1. K2ZrI4Br2 (I4/m): SevenNet-0 (machine-learned potential) cell volume per atom 42.2 Å^3/atom
2. La2YCu3O6 (C2/m): SevenNet-l3i5 (machine-learned potential) cell volume per atom 17.5 Å^3/atom
3. NiAs-type magnesium telluride (P63/mmc), (0001)-plane biaxial strain: +3%: M06-SX cell volume per atom 27.1 Å^3/atom; vs measured: unstrained MgTe (P63mc): volume 32.42 Å³/atom (diffraction)
4. Mo5Ru3Ni2 (Cm), pressure: 10 GPa: PBEsol cell volume per atom 13.3 Å^3/atom
5. Cd3HgTe4 (R3m): HSE06 cell volume per atom 35.4 Å^3/atom
6. V4Ga2GeC (P-3m1): SevenNet-l3i5 (machine-learned potential) cell volume per atom 13.4 Å^3/atom
7. InAlBAs3 (Pm), Pm-type order, 56% pairs of dissimilar atoms: PBEsol cell volume per atom 21.0 Å^3/atom
8. Cr3Si (trichromium silicide) (Pm-3n), (001)-plane biaxial strain: +3%: SCAN cell volume per atom 11.5 Å^3/atom; vs measured: unstrained Cr3Si (Pm-3n): volume 11.81 Å³/atom (diffraction)
9. Zr2Si (I4/mcm): PET-OMat-S (machine-learned potential) cell volume per atom 19.5 Å^3/atom; vs measured: volume 19.39 Å³/atom (diffraction)
10. TiSi (titanium monosilicide) (P4/mmm): HSE06 cell volume per atom 14.3 Å^3/atom
11. Fe2PdB2 (P4/mbm): PBEsol cell volume per atom 9.3 Å^3/atom
12. NbCo2 (P63/mmc), (10-10)-plane biaxial strain: -4.5%: HSE06 (remark: doubtful: the cell isn't fully relaxed) cell volume per atom 13.2 Å^3/atom; vs measured: unstrained NbCo2 (Fd-3m): volume 12.95 Å³/atom (diffraction)